* alpha-W2YKO8: DFT-r2SCAN density 6.56 g/cm³, energy above competing phases -44 meV/atom, cohesive energy 6.42 eV/atom; vs experiment: density = 6.53 g/cm³ (monoclinic, directly measured)
* NbNiB2 (Pnma): DFT-r2SCAN density 7.52 g/cm³, energy above competing phases -35 meV/atom, cohesive energy 6.54 eV/atom, states at Fermi level 0.23 per eV per atom
* ZrGa4 intermetallic (No. 123), spin-restricted: DFT-PBE density 6.77 g/cm³, cohesive energy 3.70 eV/atom, states at Fermi level 0.39 per eV per atom
* MgK2GeS4 (No. 121): G0W0 with the Bethe-Salpeter equation (from r2SCAN) calculated optical gap by G0W0 and the Bethe-Salpeter equation 4.18 eV, energy of the lowest direct exciton by G0W0 and the Bethe-Salpeter equation 4.18 eV, calculated binding energy of the exciton that the optical gap counts 0.74 eV
* Th3Rh2HgPb3 (P63mc), no spin: DFT-r2SCAN density 11.67 g/cm³, cohesive energy 4.79 eV/atom, states at Fermi level 0.12 per eV per atom
* CsCl-type LaIn (Pm-3m), (110) surface: DFT-r2SCAN surface energy 0.8 J/m2
* titanium iridium oxide (TiIrO4) (No. 47): DFT-r2SCAN density 7.98 g/cm³, energy above competing phases 39 meV/atom, cohesive energy 5.96 eV/atom, states at Fermi level 0.17 per eV per atom
* MgSr2O2Cl2 (No. 11): r2SCAN+rVV10 density 3.77 g/cm³, energy above competing phases 158 meV/atom, cohesive energy 4.86 eV/atom
* gadolinium chloride (GdCl3) (No. 176): DFT-HSE06 calculated least direct gap 5.29 eV
* rubidium manganese chloride (RbMnCl4) (No. 13): r2SCAN+U formation energy -1.6 eV/atom
* SiH2F2 (No. 38): optB86b-vdW net magnetic moment 0.0 μB/atom
* Sr3TeS2 (C2/m): DFT-r2SCAN electronic permittivity by r2SCAN 4.70
* GeTe (No. 194): r2SCAN+D4 volume 27 Å³/atom; vs experiment: GeTe (Fm-3m): volume = 26.81 Å³/atom (diffraction)
* LaTeCl (No. 129): DFT-PBE density 5.79 g/cm³, energy above competing phases -2 meV/atom, cohesive energy 4.68 eV/atom
* Al2MnBO6 (No. 4): r2SCAN+U volume 9 Å³/atom
* sodium cobalt iodide (Na2CoI4) (No. 121): DFT-r2SCAN formation energy -0.9 eV/atom
* Th2Pd intermetallic (No. 140): DFT-r2SCAN density 11.86 g/cm³, cohesive energy 5.84 eV/atom, states at Fermi level 0.97 per eV per atom
* Sr2Hf2Ta2O11 (P-1): r2SCAN, on the structure from HSE06 electronic permittivity in r2SCAN 4.46
* potassium bismuth gallium fluoride (K2BiGaF6) (No. 10): DFT-r2SCAN formation energy -2.7 eV/atom
* cesium cobalt oxide (Cs2CoO3) (No. 8): r2SCAN+U calculated band gap 0.6 eV
* CaC4O4 (No. 141): DFT-r2SCAN volume 14 Å³/atom
* manganese aluminum telluride (MnAl2Te4) (No. 38): DFT-r2SCAN density 4.58 g/cm³, cohesive energy 3.32 eV/atom
* thallium calcium iodide (TlCaI3) (No. 62): DFT-HSE06 calculated least direct gap 4.13 eV
* PtO2H (No. 31): DFT-HSE06 net magnetic moment 0.0 μB/atom
* Sr5H4Br6 (C2/m), no spin: DFT-PBE volume 25 Å³/atom
* silver iridium fluoride (AgIrF7) (No. 5): DFT-r2SCAN calculated least direct gap 0.19 eV
* Li3BaMg (Cm): DFT-PBEsol formation energy 0.0 eV/atom
* Li4BN2H (Immm), no spin: DFT-r2SCAN bulk modulus 61 GPa
* barium magnesium fluoride (Ba2MgF6) (No. 186): DFT-r2SCAN volume 15 Å³/atom
* Ba6Cr5SiO16 (R3): DFT-r2SCAN volume 14 Å³/atom
* cesium lead manganese fluoride (Cs2PbMnF6) (No. 166): r2SCAN+U net magnetic moment 0.0 μB/atom
* radium thorium titanium oxide (Ra2ThTiO6) (No. 225): DFT-r2SCAN formation energy -3.4 eV/atom